First-principles data

Q: What does hybrid DFT (HSE06) give for Al3Co2W3 (space group P-62m, #189) ((11-20)-plane biaxial strain: +2.4%)?
A: The calculated energy gap is 0.00 eV.

Q: What does mBEEF give for MnCo2InN (space group P4/mmm)?
A: The electronic DOS in a window of about ±0.2 eV centered on the Fermi energy is 0.404 states/eV per atom, the spin polarization near the Fermi level is -53.57 % and the maximum site-projected spin moment is 3.273 Bohr magnetons.

Task: estimate the DFT (r2SCAN) result for delta-MoN (space group P63mc) (at 5 GPa).
Answer: electronic DOS in a window of about ±0.4 eV centered on the Fermi energy 0.363 states/eV per atom

Task: estimate the DFT-PBEsol result for HfCd4SiO8 (space group P2/m, #10).
Answer: volume 12.0 A^3/atom

Task: estimate the r2SCAN+D3(BJ) result for C13H10N4O5 (space group C2, #5) (remark: doubtful).
Answer: directional harmonic mean hole mass ⟨1/mh*⟩⁻¹ 3.643 m_e

Task: estimate the DFT-PBEsol result for Au4Ni3 (space group I4/mmm, #139) (FM state).
Answer: volume 14.2 A^3/atom

Q: What does DFT (LDA) give for massicot (PbO) (-1.6% [001] uniaxial strain)?
A: The electron band mass is 0.38 m_e.

Q: What does DFT-PBEsol give for Ge5SiC4 (space group Imm2)?
A: The volume is 13.7 A^3/atom.

Q: What does GW (G0W0 from r2SCAN) give for CdAgCsS2 (space group I-4m2, #119)?
A: The calculated energy gap is 2.22 eV.
Experimentally, CdAgCsS2 (alloy, I4/mmm) has a band gap of 2.42 eV (diffuse reflectance).

Q: What does v2-sregTM give for CsCl-type RuTi (+0.75% [111] uniaxial strain)?
A: The electronic DOS in a window of about ±0.2 eV centered on the Fermi energy is 0.244 states/eV per atom and the Fermi-surface average of vF is 7.143 10⁵ m/s.

Task: estimate the PET-OMat-S (machine-learned potential) result for Ta2Co2Al (space group P4/mbm).
Answer: min. optical phonon freq. at Γ (imag. as negative) 63.64 1/cm

Q: What does DFT (LDA) give for ordered Hf0.25Ti0.75O2 (space group C2/m, #12) (remark: doubtful: it includes the strain energy of another functional's geometry)?
A: The E_form is -3.51 eV per atom.

Task: estimate the DFT (r2SCAN) result for CrZr3Si4C8 (space group P1, #1).
Answer: electronic DOS in a window of about ±0.4 eV centered on the Fermi energy 0.209 states/eV per atom, spin polarization near the Fermi level 48.67 % and maximum site-projected spin moment 1.685 Bohr magnetons

Q: What does DFT-PBEsol give for MnPd2Pt9 (space group P4/mmm)?
A: The min. optical phonon freq. at Γ (imag. as negative) is 57.95 1/cm.

Task: estimate the BLYP result for SnCu6O8 (space group Fm-3m, #225) (remark: doubtful: it includes the strain energy of another functional's geometry).
Answer: E_form -0.81 eV per atom

Q: What does PET-OMat-S (machine-learned potential) give for Ir3SmB (space group Pm-3m, #221)?
A: The volume is 15.5 A^3/atom.

Task: estimate the DFT (r2SCAN) result for AuPt2Sr6 (space group P-31m, #162) ((0001)-plane biaxial strain: +1.2%) (remark: doubtful: the k-mesh, or the interpolation on it, may be too coarse).
Answer: electronic DOS in a window of about ±0.2 eV centered on the Fermi energy 0.511 states/eV per atom

Q: What does hybrid DFT (HSE06) give for BeCdPb2S4 (space group P3m1, #156)?
A: The calculated lowest direct bandgap is 1.642 eV and the directional harmonic mean hole mass ⟨1/mh*⟩⁻¹ is 1.229 m_e.

Task: estimate the DFT-PBEsol result for Co2CeBaO6 (space group P4/mmm, #123) (under an applied pressure of 6 GPa).
Answer: unit-cell edge length a 3.741 Å, c-axis lattice parameter 7.532 Å, mass density 7.740 g/cm³, mean nearest-neighbour distance 2.021 Å, min. O–1NN distance 1.881 Å and maximum distance from O to its first-shell neighbors 1.886 Å

Task: estimate the SevenNet-0 (machine-learned potential) result for NiPt9Ta2 (space group P4/mmm, #123).
Answer: min. optical phonon freq. at Γ (imag. as negative) 38.54 1/cm

Task: estimate the DFT-PBEsol result for AuNb2C (space group P63/mmc, #194) ((11-20)-plane biaxial strain: +2%).
Answer: volume 14.9 A^3/atom

Q: What does PBEsol+DMFT give for hexagonal NiSe?
A: The largest lasting magnetic moment of any d shell in the paramagnetic regime is 0.153 Bohr magnetons, the largest unscreened (instantaneous) d-shell local moment is 1.048 Bohr magnetons and the quasiparticle mass enhancement is 1.468.

Task: estimate the DFT (r2SCAN) result for pyrochlore V2Lu2O7 (under an applied pressure of 2 GPa) (remark: doubtful: the average over energy may be far from the value at the Fermi level itself, and can even change the other way).
Answer: electronic DOS in a window of about ±0.4 eV centered on the Fermi energy 0.226 states/eV per atom

Q: What does AM05 give for BiCaSe2F (space group P4/nmm, #129)?
A: The electron band mass is 0.14 m_e.